At the r2SCAN level, a (1 1 0)-oriented surface of CHfN2Ti2 (space group I4/mmm) (8.8-Å-thick slab) shows a DOS near EF (about ±0.2 eV) of 0.286 states/eV per atom. According to LDA, a (1 1 0)-oriented surface of B2HfTa (space group P4/mmm) (7.0-Å-thick slab) has a work function of 5.06 eV. According to PBE, a (1 0 0)-oriented surface of N5Nb2Ta2Ti (space group C2/m) (13.9-Å-thick slab) has a DOS near EF (about ±0.2 eV) of 0.390 states/eV per atom. According to PBE, a (1 0 0)-oriented surface of titanium orthosilicate (TiSiO4) (space group Cmmm) (9.4-Å-thick slab) has an average nearest-neighbour interatomic distance of 1.790 Å, a distance between the top and bottom atomic planes of the slab of 8.772 Å and a shortest interatomic distance d_min of 1.699 Å. According to PBEsol, AuCuLaO4Y (space group P-6m2) has a cell length a of 3.688 Å and a unit cell dimension c of 23.09 Å. At the PET-MAD-S 1.6 (machine-learned potential) level, ordered Ga0.6Al0.4As0.8Sb0.2 (space group R3m) shows a bulk elastic modulus of 61 GPa. At the HSE06 level, Pb substituting for Sb in SbFeO3 (space group R3c) (1 in 6) (remark: doubtful) shows a total magnetization of the cell of 0.500 Bohr magnetons and a maximum site-projected spin moment of 4.112 Bohr magnetons. According to MACE-MPA-0 (machine-learned potential), B1 yttrium antimonide has a V/N of 30.1 Å3/atom. In experiments on it, the volume is 29.28 Å³/atom (diffraction).